Simulation summary

Task: estimate the DFT-r2SCAN result for HfMo2VN4 (Cm).
Answer: ΔE_f -0.89 eV atom⁻¹

Task: estimate the DFT-r2SCAN result for nickel orthosilicate spinel (+3% biaxial strain in the (001) plane).
Answer: net spin moment 0.57 μ_B/atom

Task: estimate the DFT-r2SCAN result for ClFeLaNb2O7 (#123).
Answer: ρ 4.923 g cm⁻³, average distance from each atom to its closest neighbor 2.054 Å, a 3.865 Å, cell length c 11.92 Å and average of the 2 shortest interatomic distances from the Fe site 1.899 Å
In experiments on ClFeLaNb2O7 (P4/mmm), a = 3.879, c = 11.861 Å (powder X-ray diffraction).

Task: estimate the DFT-HSE06 result for Fe2Ir4Pt3 (#12) (remark: not the ground state).
Answer: calculated energy band gap 0.00 eV